## β-zirconium molybdate, -2.4% uniaxial strain along [010]
DFT (PBEsol) results
strain energy: 1.262 meV per atom
applied uniaxial stress (σ > 0 for tension): -1.353 GPa

## trigonal RbInSbH (space group P3m1)
DFT (PBEsol) results
harmonic average of the effective mass of holes over crystal directions: 0.128 mₑ
GH: 14.08 GPa
Young's modulus (Voigt–Reuss–Hill average): 34.95 GPa
stiffness matrix element C11: 60.68 GPa
stiffness matrix element C12: 19.72 GPa

## Y2Pd4AlGa3 (space group Amm2)
vdW-DF3-opt2 results
electronic density of states near the Fermi level (within about 0.2 eV): 0.687 states/eV per atom

## monoclinic WMo2SSe5 (space group Cm)
rev-vdW-DF2 results
remark: doubtful
electron band mass: 0.62 mₑ

## MoSi2-type Ti2Zn (space group I4/mmm)
HSE06 hybrid DFT results
remark: without LO-TO splitting
highest Γ-point phonon frequency: 309 cm⁻¹

## trigonal HfMoS3Te (space group P3m1), -0.8% biaxial strain in the (0001) plane
DFT-LDA results
volume: 19.8 Å3/atom

## tetragonal Ba2CuAgN (space group P4/mmm)
WC results
volume: 24.0 Å3/atom

## rhombohedral MgSc2GeO6 (space group R3), on the lattice of MgSc2SnO6
DFT (PBEsol) results
lowest zone-centre optic mode frequency (negative when imaginary): 162.4 cm⁻¹
average ε∞: 4.417
direction-averaged n(0): 2.102
birefringence Δn (ne − no): -0.044

## rhombohedral CsRbK2ZnAs2 (space group R3m)
MACE-MPA-0 (machine-learned potential) results
volume: 41.7 Å3/atom

## tetragonal RuCoNiAl3 (space group P4mm), -1% biaxial strain in the (110) plane
DFT (PBEsol) results
lowest zone-centre optic mode frequency (negative when imaginary): 138.5 cm⁻¹

## monoclinic CuSiS3 (space group C2/m)
rev-vdW-DF2 results
magnetic moment per atom: 0.07 Bohr magnetons per atom

## monoclinic PbGe2Br6 (space group C2/m)
rVV10 results
bulk modulus: 20 GPa

## indium monotelluride-II, +1.2% biaxial strain in the (111) plane
r2SCAN meta-GGA results
electronic density of states near the Fermi level (within about 0.2 eV): 0.488 states/eV per atom
⟨vF⟩: 9.289 10⁵ m/s
strain energy: 1.774 meV per atom
mean in-plane stress σ∥ (positive = tensile): 0.745 GPa

## Al5P3Sb2 (space group Imm2)
PET-OMAD-S (machine-learned potential) results
remark: without LO-TO splitting
highest Γ-point phonon frequency: 424 cm⁻¹

## hexagonal GeSiC2 (space group P-6m2), -1% uniaxial strain along [11-20]
HSE06+D3(BJ) results
computed smallest direct gap: 2.367 eV
strain energy: 2.099 meV per atom
applied uniaxial stress (σ > 0 for tension): -4.804 GPa

## ilmenite sodium niobate, +2% biaxial strain in the (0001) plane, other dimensions held
PBE0 results
computed smallest direct gap: 6.292 eV
experiment: unstrained NaNbO3 (Pbcm): smallest direct gap 4.45 eV (295 K, spectroscopic ellipsometry)

## CaAl2S4 (space group I422)
DFT (PBEsol) results
bulk modulus: 44 GPa

## orthorhombic FrPtH2 (space group Cmcm)
HSE06 hybrid DFT results
volume: 24.1 Å3/atom

## cubic YAlF6 (space group Fm-3m)
SevenNet-0 (machine-learned potential) results
GH: 42.18 GPa
Young's modulus (Voigt–Reuss–Hill average): 110.0 GPa
stiffness matrix element C11: 231.7 GPa
stiffness matrix element C12: 24.87 GPa
stiffness matrix element C44: 20.77 GPa
VRH Poisson's ratio: 0.304

## orthorhombic Mg2MnRuAl2 (space group Cmmm)
N12 results
electronic density of states near the Fermi level (within about 0.4 eV): 0.634 states/eV per atom
spin polarisation in the vicinity of the Fermi level: -33.90 %
largest local spin magnetic moment μ_spin: 2.405 μB
E_mix (ref. MgRuAl and MgMnAl, both Pmmm): -9.652 meV per atom

## cubic CaHfIrAl (space group F-43m)
BEEF-vdW results
volume: 18.2 Å3/atom

## monoclinic Y3ScGe4 (space group Cm)
r2SCAN meta-GGA results
volume: 21.9 Å3/atom

## tetragonal Mg5InGa (space group P4/mmm)
DFT (PBEsol) results
stiffness matrix element C44: 25.25 GPa
VRH Poisson's ratio: 0.269
polycrystalline longitudinal elastic wave velocity vl: 4.711 km/s
polycrystalline transverse sound velocity: 2.648 km/s
θD from the mean sound velocity: 311.6 K

## orthorhombic scandium monogermanide (ScGe) (space group Cmcm), -0.8% biaxial strain in the (001) plane
PET-MAD-S 1.6 (machine-learned potential) results
remark: without LO-TO splitting
highest Γ-point phonon frequency: 263 cm⁻¹

## rhombohedral Al2C3N6 (space group R-3c)
MS-PBEl results
harmonic average of the effective mass of holes over crystal directions: 1.297 mₑ

## Na2SnGeBr6 (space group R3)
HISS results
remark: doubtful: the cell's symmetry or starting geometry may have kept it from a lower structure; without LO-TO splitting
highest Γ-point phonon frequency: 161 cm⁻¹

## monoclinic PdGeS4 (space group P2/m), at 4 GPa
vdW-DF-C09 results
volume: 17.4 Å3/atom

## orthorhombic Hf2CrN3 (space group Immm), +0.75% biaxial strain in the (001) plane
DFT (PBEsol) results
lowest zone-centre optic mode frequency (negative when imaginary): 135.0 cm⁻¹

## rhombohedral SnGe5C2 (space group R3m)
MS-PBEl results
computed bandgap energy: 0.00 eV

## Rb2AuCuSe2 (space group C2/m)
r2SCAN meta-GGA results
volume: 34.3 Å3/atom

## tetragonal Mo5PtAl2 (space group P-4m2)
DFT (PBEsol) results
lowest zone-centre optic mode frequency (negative when imaginary): 80.81 cm⁻¹
ab-plane electron-phonon resistivity at room temperature: 77.95 μΩ-cm
c-axis ρe-ph at room temperature: 86.82 μΩ-cm
dimensionless electron–phonon coupling λel-ph: 1.029
mean free path of electrons at room temperature: 2.061 nm

## In2SbGaAlAs5 (space group Cm), +1.5% uniaxial strain along [001]
BEEF-vdW results
strain energy: 0.916 meV per atom
applied uniaxial stress (σ > 0 for tension): 0.715 GPa